1. Cu6Zn5Al (C2/m), Pd substituting for Cu (next to 1 Al and 7 Zn), 1 in 18: DFT (r2SCAN) a 4.191 Å, lattice constant b 12.57 Å, unit-cell parameter c 5.740 Å, average distance from the dopant site to its 8 nearest neighbors 2.587 Å, volume change per atom 0.802 %
2. δ-Al3Ni2 (P-3m1), Cr substituting for Ni, 1 in 12: DFT-PBEsol a 4.020 Å, unit-cell parameter c 4.896 Å, average distance from the dopant site to its 11 nearest neighbors 2.571 Å, volume change per atom 1.630 %
3. MgSn<sub>3</sub>O<sub>4</sub> (I4mm, No. 107): rev-vdW-DF2 a 3.860 Å, unit-cell parameter c 18.94 Å, ρ<sub>calc</sub> 5.231 g/cm3, ⟨d<sub>NN</sub>⟩ 2.144 Å, average spacing between neighboring layers 9.471 Å
4. Mg3Al13 (Amm2), Mn substituting for Mg (next to 10 Al and 2 Mg), 1 in 6: DFT (r2SCAN) a 8.059 Å, lattice constant b 8.145 Å, unit-cell parameter c 8.135 Å, average distance from the dopant site to its 12 nearest neighbors 2.829 Å, volume change per atom -1.689 %
5. Ba3Nb2S7 (I4/mmm), Ta substituting for Nb, 1 in 4: DFT (r2SCAN) a 4.840 Å, unit-cell parameter c 25.52 Å, average distance from the dopant site to its 6 nearest neighbors 2.431 Å, volume change per atom -0.175 %
6. Ag<sub>3</sub>SbS<sub>2</sub>Se<sub>2</sub> (C2, No. 5): DFT (r2SCAN) a 13.07 Å, lattice constant b 5.902 Å, unit-cell parameter c 5.976 Å
7. Ti<sub>2</sub>Ru<sub>3</sub>IrAl<sub>2</sub> (P4/mmm, No. 123), Mo<sub>Ru</sub> center (next to 4 Al and 4 Ti), 1 in 12: DFT (r2SCAN) a 3.035 Å, unit-cell parameter c 12.14 Å, average distance from the dopant site to its 8 nearest neighbors 2.638 Å, volume change per atom 0.721 %
8. Li<sub>2</sub>MnSiO<sub>4</sub> (Pmn2<sub>1</sub>, No. 31): hybrid DFT (HSE06) a 6.292 Å, lattice constant b 5.363 Å, unit-cell parameter c 4.978 Å; vs experiment: a = 6.313, b = 5.368, c = 4.968 Å (295 K, diffraction, on the paper's own axes)
9. Y<sub>5</sub>Al<sub>3</sub>C<sub>4</sub> (P4/mbm, No. 127): DFT (r2SCAN) a 10.91 Å, unit-cell parameter c 3.513 Å; vs experiment: a = 10.844, c = 3.523 Å (single crystal, single-crystal diffraction)
10. KAgReCl<sub>6</sub> (P312, No. 149): DFT (r2SCAN) a 6.777 Å, unit-cell parameter c 6.539 Å, ρ<sub>calc</sub> 3.486 g/cm3, ⟨d<sub>NN</sub>⟩ 2.497 Å, average distance between each Cl atom and its closest neighbour 2.369 Å
11. Co<sub>3</sub>NiCu<sub>3</sub> (R3m, No. 160), Mn<sub>Co</sub> center (site 3 of 3), 8.33% Mn: DFT-PBEsol a 2.464 Å, unit-cell parameter c 43.20 Å, average distance from the dopant site to its 12 nearest neighbors 2.498 Å, volume change per atom 0.293 %
12. Nb2CuAl3 (R-3m): DFT (r2SCAN) a 5.124 Å, unit-cell parameter c 11.91 Å, ρ<sub>calc</sub> 6.076 g/cm3, ⟨d<sub>NN</sub>⟩ 2.616 Å, average distance from Cu to its 6 nearest neighbors 2.475 Å
13. Eu<sub>2</sub>NiCuAl<sub>4</sub> (Pm, No. 6): DFT-PBEsol a 4.056 Å, lattice constant b 6.998 Å, unit-cell parameter c 5.705 Å, ρ<sub>calc</sub> 5.859 g/cm3, ⟨d<sub>NN</sub>⟩ 2.567 Å, average distance from Ni to its 6 nearest neighbors 2.469 Å
14. Cu<sub>2</sub>ZnI<sub>4</sub> (P-42m, No. 111): hybrid DFT (HSE06) a 6.137 Å, unit-cell parameter c 5.978 Å
15. Ba<sub>2</sub>HfS<sub>2</sub>Se<sub>2</sub> (I4/mmm, No. 139): hybrid DFT (HSE06) a 4.960 Å, unit-cell parameter c 16.41 Å, ρ<sub>calc</sub> 5.556 g/cm3, ⟨d<sub>NN</sub>⟩ 2.756 Å, minimum nearest-neighbour distance 2.480 Å
16. MgLaRu (P31m, No. 157): DFT (r2SCAN) a 7.302 Å, unit-cell parameter c 4.288 Å
17. NiZnAs (F-43m, No. 216), Ag<sub>Ni</sub> center, 1 in 8: DFT (r2SCAN) a 5.683 Å, average distance from the dopant site to its 8 nearest neighbors 2.619 Å, volume change per atom 3.800 %
18. ordered In<sub>0.25</sub>Ga<sub>0.75</sub>Se (P6<sub>3</sub>mc, No. 186), Te<sub>Se</sub> center (site 4 of 4), 1 in 24: r²SCAN+D3(BJ) a 3.828 Å, unit-cell parameter c 32.77 Å, average distance from the dopant site to its 3 nearest neighbors 2.642 Å, volume change per atom 1.020 %
19. Zr<sub>5</sub>Ga<sub>3</sub> (P6<sub>3</sub>/mcm, No. 193), Al<sub>Ga</sub> center, 16.7% Al: DFT (r2SCAN) a 8.119 Å, unit-cell parameter c 5.744 Å, average distance from the dopant site to its 11 nearest neighbors 3.011 Å, volume change per atom 0.516 %
20. BeCdGe<sub>2</sub>P<sub>4</sub> (I-4, No. 82), Hg<sub>Cd</sub> center, 1 in 5: DFT (r2SCAN) a 5.441 Å, unit-cell parameter c 10.74 Å, average distance from the dopant site to its 4 nearest neighbors 2.498 Å, volume change per atom -0.064 %
21. A15 V3Au (Pm-3n), Mg substituting for Au, 1 in 8: DFT (r2SCAN) a 4.841 Å, average distance from the dopant site to its 12 nearest neighbors 2.687 Å, volume change per atom 0.061 %
22. Nb<sub>5</sub>Si<sub>3</sub> (P6<sub>3</sub>/mcm, No. 193), W<sub>Si</sub> center, 1 in 12: DFT (r2SCAN) a 7.560 Å, unit-cell parameter c 5.272 Å, average distance from the dopant site to its 11 nearest neighbors 2.788 Å, volume change per atom 1.220 %
23. Si2Te3, sheet: DFT (r2SCAN) a 6.804 Å, vertical height h between the lowest and highest atoms 3.634 Å
24. triclinic double perovskite Sr<sub>2</sub>MgMoO<sub>6</sub>, Se<sub>O</sub> center (site 1 of 3), 1 in 18: DFT-PBEsol a 5.675 Å, lattice constant b 5.779 Å, unit-cell parameter c 5.567 Å, average distance from the dopant site to its 2 nearest neighbors 2.461 Å, volume change per atom 7.121 %
25. Ba<sub>2</sub>Pt<sub>3</sub>, (110) surface slab, about 7 Å thick: DFT-PBEsol a 5.916 Å, lattice constant b 8.470 Å, ⟨d<sub>NN</sub>⟩ 2.767 Å, vertical height h between the lowest and highest atoms 6.500 Å
26. MgCd<sub>2</sub>S<sub>3</sub> (P3m1, No. 156), Bi<sub>S</sub> center (site 1 of 6), 1 in 18: DFT (r2SCAN) a 4.147 Å, unit-cell parameter c 20.29 Å, average distance from the dopant site to its 4 nearest neighbors 2.854 Å, volume change per atom 2.619 %
27. BaNi<sub>2</sub>V<sub>2</sub>O<sub>8</sub> (R-3, No. 148), F<sub>O</sub> center (site 2 of 2), 1 in 32: hybrid DFT (HSE06) a 5.015 Å, unit-cell parameter c 23.07 Å, average distance from the dopant site to its nearest neighbor 1.929 Å, volume change per atom 0.717 %
28. MgHgTe2 (I-42d): hybrid DFT (HSE06) a 6.499 Å, unit-cell parameter c 13.08 Å, ρ<sub>calc</sub> 5.774 g/cm3, ⟨d<sub>NN</sub>⟩ 2.809 Å, minimum nearest-neighbour distance 2.797 Å
29. NiSnF<sub>6</sub> (R-3, No. 148): DFT (r2SCAN) a 5.076 Å, unit-cell parameter c 13.84 Å; vs experiment: a = 5.152, c = 13.763 Å (diffraction)
30. PdNiGe (P4/nmm, No. 129), Cd<sub>Ge</sub> center, 1 in 8: DFT-PBEsol a 3.583 Å, unit-cell parameter c 6.324 Å, average distance from the dopant site to its 9 nearest neighbors 2.631 Å, volume change per atom 1.821 %
31. HfPt4S4Se6 (C2/m): r²SCAN+D3(BJ) a 21.68 Å, lattice constant b 3.658 Å, unit-cell parameter c 8.411 Å, ρ<sub>calc</sub> 8.134 g/cm3, ⟨d<sub>NN</sub>⟩ 2.476 Å, lattice angle β of the conventional cell 107.2 degrees
32. MnCoNiSe3, sheet: DFT (r2SCAN) (remark: doubtful) a 3.529 Å, lattice constant b 10.61 Å, vertical height h between the lowest and highest atoms 3.371 Å